Mg₄Ag₃Au in Im-3m, -1.5% biaxial strain in the (001) plane / PBEsol (remark: doubtful: the k-mesh, or the interpolation on it, may be too coarse) / volume per atom: 17.4 Å^3/atom
Ta2W2CN in P2/m, -1.5% uniaxial strain along [100] / r2SCAN / unit cell dimension a: 4.695 Å / unit-cell parameter b: 3.079 Å / c: 5.370 Å / ρ_calc: 16.16 g/cc / mean nearest-neighbour distance: 2.134 Å / shortest Ta–neighbor distance in the first coordination shell: 2.144 Å
Mg2AlGa3O8 in R-3m / PBEsol / formation energy per atom: -2.45 eV atom⁻¹
SrGaGeH in P3m1, on the lattice of CaGaGeH / PBE / lowest q = 0 optical phonon frequency ν_opt (minus sign if imaginary): 128.3 cm^-1
GeSi₃ in Imm2 / PBE (remark: without LO-TO splitting) / ω_max(Γ): 488 cm^-1; vs observed: Si0.75Ge0.25 (diamond-type random alloy, Fd-3m): highest zone-centre phonon = 502 cm⁻¹ (film, 300 K, Raman scattering)
HfPtSe₄ in C2/m, -2.4% biaxial strain in the (100) plane / r2SCAN+D3(BJ) / density of electronic states g(E) within roughly 0.2 eV on either side of the Fermi level: 0.066 states/eV per atom / E_strain: 11.74 meV/atom / average in-plane stress (σxx + σyy)/2 (tensile > 0): -3.277 GPa
NaLaHfPbO₆ in F-43m / PBE / theoretical lowest direct band-gap energy E_dir: 2.486 eV
Cd₃SeTe₂ in Imm2, -0.75% biaxial strain in the (010) plane / WC / mh* (harmonic average over directions): 0.139 m_e / E_strain: 0.741 meV/atom / average in-plane stress (σxx + σyy)/2 (tensile > 0): -0.487 GPa